When GeTi3O8 [R3m] (+3.6% biaxial strain in the (0001) plane, other dimensions held) is calculated with DFT (LDA), the total energy per atom referenced to zero strain is 39.22 meV/atom and the average in-plane normal stress (+ tensile, − compressive) is 7.197 GPa.
In experiments on Ba0.5Sr0.5TiO3 (alloy, Pm-3m), the optical gap is 3.2 eV (film, spin-coated at 8000 rpm on Si(100), annealed 850 C, reflectance Tauc plot). When BaSrTi2O6 [R3m, rhombohedral] (biaxially strained by +2% in the (0001) plane) is calculated with DFT-PBEsol, the theoretical energy band gap is 2.2 eV.
When CaGa6 [Pm-3m, cubic] is calculated with MACE-MPA-0 (machine-learned potential) (remark: doubtful: the cell is unstable against strain in DFT), the single-crystal elastic constant C11 is 70.30 GPa, the single-crystal elastic constant C12 is 20.87 GPa and the single-crystal elastic constant C44 is -13.70 GPa.
We ran DFT-r2SCAN on 1H-CaAlSi (remark: without LO-TO splitting) and found that its highest optical phonon frequency at Γ is 457 cm-1.
When TeN2 [P63/mmc] (on the lattice of WN2) is calculated with DFT-PBEsol, the N(E) within ~0.2 eV of EF is 0.285 states/eV per atom.
We ran rev-vdW-DF2 on Ge3Si3N8 [Pm] (-0.5% uniaxial strain along [001]) and found that its harmonic mean of the directional hole effective masses is 1.245 m0.
When InGaNBi [P3m1, trigonal] is calculated with DFT-PBE, the N(E) within ~0.2 eV of EF is 0.205 states/eV per atom and the average vF is 9.399 10⁵ m/s.
Measurements on MgGeO3 (ilmenite structure, R-3) find a longitudinal speed of sound of 7.97 km/s (polycrystal) and a transverse speed of sound of 4.21 km/s (polycrystal). When MgGeO3 [R32, rhombohedral] is calculated with DFT-PBE, the single-crystal elastic constant C33 is 335.1 GPa, the single-crystal elastic constant C44 is 92.66 GPa, the Poisson's ratio (Voigt–Reuss–Hill average) is 0.263, the polycrystalline P-wave velocity is 7.888 km s⁻¹, the polycrystalline transverse sound velocity is 4.476 km s⁻¹ and the Debye temperature ΘD from the average sound velocity is 688.0 K.
When In4BSc3N8 [P3m1, trigonal] is calculated with DFT-r2SCAN, the harmonic mean of the directional hole effective masses is 0.523 m0.
We ran DFT (LDA) on PtGeSb2Te5 [P3m1, trigonal] (biaxially strained by -0.75% in the (0001) plane) and found that its N(E) within ~0.2 eV of EF is 0.589 states/eV per atom.
When Se (P21/c) at ambient pressure is measured, the volume is 28.47 Å³/atom (173 K, diffraction). When Se [P3_221, trigonal] (external pressure of 4 GPa) is calculated with DFT-PBEsol, the volume is 22 Å^3/atom.
We ran PET-OMAD-S (machine-learned potential) on half-Heusler NbCoSb (biaxially strained by +1.6% in the (001) plane) and found that its total energy per atom referenced to zero strain is 6.879 meV/atom and its average in-plane normal stress (+ tensile, − compressive) is 3.909 GPa.